CdI2-type silicon disulfide (P3̄m1, No. 164) by rev-vdW-DF2 -> atomic volume 18.2 A^3/atom [experiment: SiS2 (I-42d): volume = 21.34 Å³/atom (diffraction)]
Sr₂N₂Cl (C2/c, No. 15), -2% biaxial strain in the (001) plane by r2SCAN+rVV10 -> atomic volume 19.0 A^3/atom
PdPbF₆ (R3̄, No. 148), -2% biaxial strain in the (0001) plane by r²SCAN (remark: doubtful: two programs disagree under PBEsol) -> atomic volume 15.1 A^3/atom
Y₆BiO₁₂ (R3̄, No. 148), -2.4% uniaxial strain along [0001] by r²SCAN -> atomic volume 13.8 A^3/atom
CoAuSn₄ (P4/mmm, No. 123) by GGA-PBEsol -> atomic volume 21.8 A^3/atom
NaCoF₆ (R3̄, No. 148) by r2SCAN+rVV10 -> atomic volume 12.1 A^3/atom
MoGeSi (Fdd2, No. 43) by HSE03 -> atomic volume 14.1 A^3/atom
MnFe2 (Cmcm), -2.4% biaxial strain in the (100) plane by HSE -> atomic volume 9.5 A^3/atom